Na₂CoMnO₄ [#13] / DFT (r2SCAN) / magnetic moment 0.4 Bohr magnetons per atom
MoReS₄ [#187] / LAK / electronic density of states near the Fermi level (within about 0.2 eV) 0.551 states/eV per atom
ordered GaTe₀.₂₅Se₀.₅S₀.₂₅ [#8], +1.2% biaxial strain in the (001) plane / DFT (LDA) / E(ε) − E(0) 1.658 meV atom⁻¹ / mean in-plane stress σ_∥ (positive = tensile) 1.122 GPa
AgCuNiBi [F-43m] / DFT (r2SCAN) / electronic density of states near the Fermi level (within about 0.2 eV) 0.349 states/eV per atom / Fermi velocity averaged over the Fermi surface 6.397 10⁵ m/s
TaPt₄S₁₀ [#12], -1% biaxial strain in the (100) plane / GFN1-xTB (tight binding) / electronic density of states near the Fermi level (within about 0.4 eV) 0.267 states/eV per atom
Se [#12] / optB86b-vdW / Fermi velocity averaged over the Fermi surface 5.615 10⁵ m/s / ΔE (vs. P3221 phase) 103.2 meV atom⁻¹
ordered Cd₀.₅Mg₀.₅S₀.₅Se₀.₅ [#156], +0.5% uniaxial strain along [1-100] / CHGNet 0.3.0 (machine-learned potential) / E(ε) − E(0) 0.027 meV atom⁻¹ / σ (uniaxial, tension positive) 0.066 GPa
ordered In₀.₅Ga₁.₅NAs [#6] / DFT-PBE / electronic density of states near the Fermi level (within about 0.2 eV) 0.126 states/eV per atom
Si2GeSn [P3m1], +1.6% uniaxial strain along [11-20], other dimensions held / DFT (r2SCAN) / electronic density of states near the Fermi level (within about 0.2 eV) 0.025 states/eV per atom
BaCu₂SnSe₄ [#40] / HSEsol / theoretical energy gap 1.4 eV; vs expt.: band gap = 1.72 eV (orthorhombic)
Bi₅AsSe₃Te₃ [#156], +2% biaxial strain in the (0001) plane / hybrid DFT (HSE06) (remark: doubtful: the k-points may have missed a band edge, or a crossing of bands) / theoretical energy gap 0.4 eV
Sn3SiO8 [Pmmm], -2% biaxial strain in the (010) plane / r²SCAN+rVV10 / CBM effective mass 0.24 mₑ
PbSe [#139] / GFN1-xTB (tight binding) / relative energy (rocksalt phase = 0) 1.66 meV atom⁻¹
ordered Mn₂In₀.₅Al₀.₅B₂ [#65], no spin / DFT (r2SCAN) (remark: doubtful: it includes the strain energy of another functional's geometry) / energy difference ΔE with respect to the ferromagnetically initialised state 22.19 meV per Mn atom
chromatite (CaCrO₄), +0.75% biaxial strain in the (001) plane / revPBE / volume per atom 15 A^3/atom; vs expt.: unstrained CaCrO4 (I41/amd): volume = 13.89 Å³/atom (diffraction)
SC16 GaAs [Pa-3] / DFT-PBEsol (remark: doubtful) / mass per unit volume 5.775 g/cc; vs expt.: GaAs (zincblende, F-43m): density = 5.32 g/cm³ (300 K)
TiAgCoAl [Pmmm] / LAK / electronic density of states near the Fermi level (within about 0.2 eV) 0.792 states/eV per atom / Fermi velocity averaged over the Fermi surface 3.137 10⁵ m/s
LuPd₃ [#221] / DFT-PBE (remark: doubtful) / electronic density of states near the Fermi level (within about 0.2 eV) 0.569 states/eV per atom
GaBP₂ [#160], +1.6% biaxial strain in the (0001) plane / DFT-PBE / min. optical phonon freq. at Γ (imag. as negative) 129.4 1/cm
Mg₃CdHg₂Te₆ [#6] / SevenNet-l3i5 (machine-learned potential) (remark: without LO-TO splitting) / top zone-centre optical mode 235 1/cm
ScInN2 [R-3m] / SevenNet-0 (machine-learned potential) / volume per atom 12 A^3/atom
LaN [#225], on the lattice of HoN / DFT-PBEsol / theoretical energy gap 0.0 eV
YSc₃AlN₅ [#8], +0.5% biaxial strain in the (010) plane / DFT-PBEsol / E(ε) − E(0) 0.528 meV atom⁻¹ / mean in-plane stress σ_∥ (positive = tensile) 1.880 GPa
LuScO₃ [#160], +1.5% uniaxial strain along [0001] / PET-OMat-S (machine-learned potential) (remark: without LO-TO splitting) / top zone-centre optical mode 593 1/cm